{"compound": "Ga2Al2PN3", "space_group": "P3m1", "method": "HSE06", "D(E) averaged from about 0.2 eV below to about 0.2 eV above EF [states/eV per atom]": 0.039}
{"compound": "FrBe₂BO₃F₂", "space_group": "R32", "system": "under biaxial strain of +2% in the (0001) plane", "method": "HSE06", "computed band gap [eV]": 7.39}
{"compound": "Mn₃Ni₂", "space_group": "P4/mmm", "method": "PET-OMat-S (machine-learned potential)", "remark": "doubtful: it relaxed to a cell whose proportions differ from the given one's by over 8%", "wavenumber of the lowest-lying optical phonon at the Brillouin zone centre (negative if imaginary) [1/cm]": 67.84}
{"compound": "ordered Ga₀.₅Al₀.₅Sb", "space_group": "P3m1", "method": "PET-OMAD-S (machine-learned potential)", "bulk modulus B [GPa]": 49}
{"compound": "ordered In₀.₇₅Al₀.₂₅Bi", "space_group": "P4̄m2", "method": "PET-OMat-S (machine-learned potential)", "bulk modulus B [GPa]": 32}
{"compound": "Sr4Te3S", "space_group": "Pm-3m", "method": "PET-OMat-S+D3(BJ) (machine-learned potential)", "polycrystalline shear wave velocity [km/s]": 2.273, "Debye temperature from elastic constants [K]": 231.1}
{"compound": "Zn2ScSn", "space_group": "P4/mmm", "method": "PET-OMat-S (machine-learned potential)", "wavenumber of the lowest-lying optical phonon at the Brillouin zone centre (negative if imaginary) [1/cm]": 77.81}
{"compound": "Zr₄CN₃", "space_group": "I4/mmm", "method": "PBEsol", "enthalpy of formation [eV per atom]": -1.72}
{"compound": "SnN₂", "space_group": "Pa3̄", "method": "PBEsol", "enthalpy of formation [eV per atom]": 0.27}
{"compound": "Ca₄AsSeSCl", "space_group": "I4̄m2", "method": "PBEsol", "remark": "doubtful", "ε∞ (isotropic average)": 6.181, "directionally averaged long-wavelength refractive index": 2.486}
{"compound": "LaAu2Cd2", "space_group": "I4/mmm", "method": "PBEsol", "bulk resistivity × MFP, c direction [10⁻¹⁶ Ω m²]": 13.57}
{"compound": "MgLa₂SiO₆", "space_group": "C2/m", "system": "using the MgLa₂TiO₆ cell parameters", "method": "HSE06", "computed lowest direct band-gap energy E_dir [eV]": 5.404}
{"compound": "Ba₂Sr₂P₂O", "space_group": "I4/mmm", "system": "under biaxial strain of +1% in the (001) plane", "method": "SevenNet-0+D3(BJ) (machine-learned potential)", "wavenumber of the lowest-lying optical phonon at the Brillouin zone centre (negative if imaginary) [1/cm]": 48.34}
{"compound": "Y₂MnRe₃Al₄C₂", "space_group": "Fmmm", "method": "PBEsol+SOC", "computed band gap [eV]": 0.00}
{"compound": "Ta₅W", "space_group": "Cmmm", "method": "HSEsol", "mean atomic volume [Å^3/atom]": 17.3}
{"compound": "Mg4BeSe2Te3", "space_group": "Imm2", "method": "r2SCAN", "remark": "without LO-TO splitting", "highest phonon wavenumber at q = 0 (without LO–TO splitting) [1/cm]": 448}
{"compound": "Sr₂Ca₂Zn₂BiAs₃", "space_group": "Cm", "method": "r2SCAN+D3(BJ)-ATM", "enthalpy of mixing ΔH_mix from the Cmc21 end members SrCaZnAs₂ and SrCaZnBi₂ [meV/atom]": 12.64}
{"compound": "NbPtSi", "space_group": "P6₃mc", "experiment": "NbPtSi (Pnma): volume 15.00 Å³/atom (diffraction)", "method": "PET-OMat-S (machine-learned potential)", "mean atomic volume [Å^3/atom]": 15.9}
{"compound": "Li2YO6I", "space_group": "R-3", "system": "at 8 GPa", "method": "PBEsol", "mean atomic volume [Å^3/atom]": 10.8}
{"compound": "ordered Pd₃In₁.₅Ga₀.₅Hf", "space_group": "Cmmm", "method": "LDA", "D(E) averaged from about 0.4 eV below to about 0.4 eV above EF [states/eV per atom]": 0.388}
{"compound": "CsBrCl2", "space_group": "R-3m", "method": "r2SCAN", "wavenumber of the lowest-lying optical phonon at the Brillouin zone centre (negative if imaginary) [1/cm]": 59.82}
{"compound": "YScGa₂O₄Se₂", "space_group": "I4mm", "method": "SevenNet-0 (machine-learned potential)", "polycrystalline shear wave velocity [km/s]": 2.557, "Debye temperature from elastic constants [K]": 334.8}
{"compound": "AlAsTe₂", "space_group": "R3m", "method": "PET-OMAD-S (machine-learned potential)", "Voigt–Reuss–Hill shear modulus [GPa]": 20.92, "Young's modulus E in the Hill approximation [GPa]": 53.72, "single-crystal elastic constant C11 [GPa]": 75.10, "single-crystal elastic constant C12 [GPa]": 33.05, "single-crystal elastic constant C13 [GPa]": 24.74, "single-crystal elastic constant C33 [GPa]": 61.17}
{"compound": "Na2MoBr6", "space_group": "R-3", "system": "-4.5% uniaxial strain along [11-20]", "method": "SOGGA", "D(E) averaged from about 0.2 eV below to about 0.2 eV above EF [states/eV per atom]": 0.600, "spin polarisation near the Fermi level [%]": 100, "maximum spin magnetic moment on a single atom [Bohr magnetons]": 1.692}